Benchmark for C2H12F5N6Sb (C2/m)

### Volume
| source | value | notes |
|---|---|---|
| r2SCAN+rVV10 | 10.04 Å³/atom | calculated |
| experiment | 10.76 Å³/atom | 295 K, diffraction |